DFT results

We ran DFT-r2SCAN on Ge substituting for Ga (site 3 of 6) in Ga3N2P (P3m1) (1 in 18) and found that its energy of substitution is 1.3 eV.
We ran SevenNet-0 (machine-learned potential) on TaPO (P21/c, No. 14) and found that its min. optical phonon freq. at Γ (imag. as negative) is -73.71 cm⁻¹.
We ran rev-vdW-DF2 on YPbPS (110) (P4/mmm, No. 123) (11.6 Å thick layer) (remark: doubtful) and found that its workfunction is 3.5 eV.
When N incorporated on the O sublattice (N_O) (site 4 of 4) in GeC3O8 (C2, No. 5) (6.25% N substitution) is calculated with DFT-PBE, the M_tot per cell is 1 μ_B and the largest local spin magnetic moment μ_spin is 0.517 μ_B.
We ran DFT-PBEsol on TaNbAsP (Imm2, No. 44) and found that its density of states N(E) averaged over approximately E_F ± 0.2 eV is 0.163 states/eV per atom and its ⟨v_F⟩ is 3.514 10⁵ m/s.
We ran PBE+D3(BJ) on a two-dimensional (2D) nanosheet of AuBr (gold(I) bromide) (P42/ncm, No. 138) (3L) and found that its valence band maximum below the vacuum level is 5.3 eV.
We ran LAK on N incorporated on the O sublattice (N_O) in PdCoOS (R3m, No. 160) (1 of 7 replaced) (remark: doubtful: it includes the strain energy of another functional's geometry) and found that its energy of substitution is 3.6 eV.
We ran DFT-HSE06 on a (110) slab of SnS2 (tin disulfide) (Pa-3, No. 205) (4.5 Å thick layer) and found that its valence band maximum below the vacuum level is 6.6 eV. Measurements on SnS2 (P-3m1) find an ionisation energy of 6.44 eV (single crystal, 300 K, slight surface contamination, possible band bending, XPS).
When a neutral Sb vacancy (next to 3 Se and 3 Te) in a sheet of GeSb2SeTe3 (28-atom cell, from the pure elements) is calculated with DFT-PBEsol, the defect formation enthalpy ΔH_f is 0.7 eV.
We ran PBE+D3(BJ) on beta-gallium selenide (P63/mmc, No. 194) and found that its theoretical bandgap energy is 0.8 eV. When it is measured, the band gap is 2.0 eV.
When the (010) surface of CoFe (Cmmm) (4.0 Å film) is calculated with DFT (LDA), the theoretical bandgap energy is 0.0 eV. As measured, bulk CoFe (phase not stated) has a band gap of 0 eV (metallic, no gap).
We ran DFT-PBEsol on a neutral Al vacancy defect (Vac_Al) (next to 8 Al and 4 Ga) in GaAl (Pm, No. 6) (calculated in a cell of 32 atoms) and found that its mean outward relaxation of the nearest neighbours around the defect is -0.063 Å and its maximum host-atom displacement is 0.144 Å.
When In6SbAs4P (Cm, No. 8) is calculated with DFT-PBEsol, the B_0 is 54 GPa.
We ran DFT (LDA) on Ga incorporated on the Zn sublattice (Ga_Zn) in Mg3Zn2O5 (C2/m, No. 12) (1 of 6 replaced) and found that its lattice parameter along the a axis is 9.887 Å, its unit cell dimension b is 2.980 Å, its unit-cell parameter c is 7.289 Å, its doped-site bond distance d_avg, averaged over the 6 nearest neighbours is 2.054 Å and its change in cell volume per atom is 1.838 %.
When a neutral C vacancy defect (Vac_C) in TaNbC (C2/m, No. 12) (in-plane strain: +1.5% biaxial, plane: (11-20), cell size: 24 atoms, μ_i = μ_i(pure element)) is calculated with r²SCAN+D3(BJ)+SOC (remark: doubtful: it includes the strain energy of another functional's geometry), the defect formation enthalpy ΔH_f is 3.5 eV.
When a sheet of WSSe (P-3m1) (4 layers) is calculated with r²SCAN+rVV10, the electron affinity is 5.0 eV.